Computed values

When NbRhAl2 [P4/mmm] is calculated with r²SCAN, the ρph(300 K) in the ab plane is 10.74 uOhm cm, the c-axis resistivity due to electron-phonon scattering at 300 K is 15.10 uOhm cm, the total EPC strength λ is 0.247 and the electron mean free path λ (300 K) is 13.78 nm.

When Au2Ag8InSb [C2/m] is calculated with N12 (remark: doubtful), the mean density of states in a window of roughly ±0.4 eV centred on EF is 0.249 states/eV per atom and the excess enthalpy over a mechanical mixture of Cmmm AuAg4In and Cmmm AuAg4Sb is -2.323 meV atom⁻¹.

When rock-salt NaCl [Fm-3m] is calculated with M05, the calculated VBM–CBM gap is 7.76 eV. Experimentally, it has a band gap of 8.75 eV (at an uncertain temperature).

When AlAu [P-3m1] (4/4 SL) is calculated with r²SCAN (remark: doubtful), the mean density of states in a window of roughly ±0.4 eV centred on EF is 0.301 states/eV per atom.

When InGaZnO4 (IGZO) [R3m] (uniaxial strain ∥ [1-100]: +0.75%) is calculated with r²SCAN (remark: without LO-TO splitting), the highest optical phonon frequency at Γ is 648 cm-1.

When SnBi4Se7 [P-3m1] is calculated with rVV10, the calculated smallest direct gap is 0.160 eV.

When CaBeF4 [I41/a] (+1.8% shear strain between [110] and [001]) is calculated with GGA-PBEsol, the strain energy is 0.477 meV atom⁻¹ and the shear stress is 0.788 GPa.

When L12 Pd3Sn (ε_biax = +3% in the (110) plane, all other strains zero) is calculated with r²SCAN, the strain energy is 30.21 meV atom⁻¹ and the average in-plane stress (tensile positive) is 9.216 GPa.

When Ti5Ir [Cmmm] is calculated with PET-OMAD-S (machine-learned potential), the mean atomic volume is 15.7 Å^3/atom.

When magnesium aluminate spinel is calculated with LDA, the calculated smallest direct gap is 5.348 eV.

We ran r²SCAN+D3(BJ) on Al5PAsSb3 [Imm2] (under 3 GPa pressure) (remark: doubtful) and found that its relative permittivity εr (electronic contribution, averaged over directions) is 9.226 and its static refractive index n(0) averaged over directions is 3.037.

We ran r²SCAN on CrWCu2Al2 [P4mm] and found that its calculated VBM–CBM gap is 0.00 eV.

When Li4ZnCuAl2 [Cmmm] is calculated with HSE, the mean density of states in a window of roughly ±0.2 eV centred on EF is 0.257 states/eV per atom.

When SnZr3S8 [C2/m] is calculated with r²SCAN+D3(BJ), the ρ is 3.924 g/cc, the ⟨dNN⟩ is 2.559 Å, the a-axis length is 24.27 Å, the b lattice parameter is 3.663 Å, the lattice parameter c is 6.383 Å and the interaxial angle β in the conventional cell is 104.6 deg.

We ran SevenNet-0 (machine-learned potential) on Hf2TiRu3Fe3Sn3 [Imm2] (keeping the Hf2TiRu3Fe3Ge3 lattice) (remark: without LO-TO splitting) and found that its highest optical phonon frequency at Γ is 262 cm-1.

We ran GGA-PBEsol on In2TaAsO8 [Cmmm] (remark: without LO-TO splitting) and found that its highest optical phonon frequency at Γ is 810 cm-1.